At the GGA-PBEsol level, Ti2TaMo5 [P42/mmc] shows a cell volume per atom of 15.5 Å^3/atom.
According to r²SCAN, hexagonal BaZnSi [#194] (biaxially strained by -1.2% in the (10-10) plane) has a cell volume per atom of 26.4 Å^3/atom. In the lab, unstrained BaZnSi (P63/mmc) shows a volume of 26.90 Å³/atom (diffraction).
At the LDA level, orthorhombic Li4FeN2 (lithium nitridoferrate(II)) [#71] (remark: doubtful: this method may have relaxed the cell to another structure than the given one) shows a cell volume per atom of 11.0 Å^3/atom.
According to SOGGA, BaSe6 [C2/c] has a cell volume per atom of 26.3 Å^3/atom.
According to GGA-PBEsol, cubic LiIrNiGa [#216] has a cell volume per atom of 12.1 Å^3/atom.
According to GGA-PBEsol, Co3RhAl4 [Im-3m] has a cell volume per atom of 11.8 Å^3/atom.
At the GGA-PBEsol level, TiSiC2 [P63mc] (+0.75% uniaxial strain along [11-20]) shows a cell volume per atom of 11.7 Å^3/atom.
At the GGA-PBEsol level, rhombohedral HgIn4P4Te [#160] shows a cell volume per atom of 27.0 Å^3/atom.
According to GGA-PBEsol, triclinic Nb3VO10 [#1] (biaxially strained by +0.8% in the (001) plane) has a cell volume per atom of 11.6 Å^3/atom.
According to r²SCAN, trigonal LaTiCu2Ni2 [#164] has a cell volume per atom of 16.5 Å^3/atom.
According to EAM (force field), B2 cobalt monoaluminide [#221] has a cell volume per atom of 10.9 Å^3/atom.
At the GGA-PBEsol level, tetragonal CaZrN2 [#141] shows a cell volume per atom of 12.9 Å^3/atom.
According to r²SCAN+D3(BJ), Sb4Se3 [R-3m] has a cell volume per atom of 28.3 Å^3/atom.
According to GGA-PBEsol, rhombohedral ordered In0.25Ga0.75N [#160] has a cell volume per atom of 12.4 Å^3/atom.
According to MACE-MPA-0+D3(BJ) (machine-learned potential), C5H12N2S [P21/c] (at 1 GPa) has a cell volume per atom of 9.1 Å^3/atom. In the lab, C5H12N2S (P21/c) at ambient pressure shows a volume of 9.82 Å³/atom (293 K, diffraction).
According to rev-vdW-DF2, TiCo4Cu [F-43m] has a cell volume per atom of 11.7 Å^3/atom.